Simulation summary

monoclinic Ti3O5(OH)2 (space group #12) / BLYP / unit cell dimension a 16.703 Å / lattice constant b 3.778 Å / length of lattice vector c 9.674 Å / angle β between lattice vectors a and c 99.96 degrees
hexagonal Lu5In3 (space group #193) / r2SCAN+rVV10 / unit cell dimension a 8.783 Å / length of lattice vector c 6.328 Å
tetragonal Cd3P2 / AM05 / unit cell dimension a 8.709 Å / length of lattice vector c 12.237 Å; vs experiment: a = 8.76, c = 12.31 Å (tetragonal)
alpha-Ta2C (space group P-3m1) / MS2 / unit cell dimension a 3.094 Å / length of lattice vector c 4.920 Å; vs experiment: a = 3.103, c = 4.938 Å (β, hexagonal)
beta-LiGaO2 / AM05 / unit cell dimension a 5.417 Å / lattice constant b 6.402 Å / length of lattice vector c 5.042 Å; vs experiment: a = 5.402, b = 6.372, c = 5.007 Å (orthorhombic wurtzite-like, 300 K, Pna21 setting, on the paper's own axes)
cubic ErAu (space group #221) / AM05 / unit cell dimension a 3.511 Å; vs experiment: a = 3.527 Å (diffraction)
AlV4S8 (space group F-43m) / AM05 / unit cell dimension a 9.521 Å; vs experiment: a = 9.656 Å (X-ray powder diffraction)
MoSi2-type OsAl2 / OFR2 / unit cell dimension a 3.155 Å / length of lattice vector c 8.277 Å; vs experiment: a = 3.162, c = 8.302 Å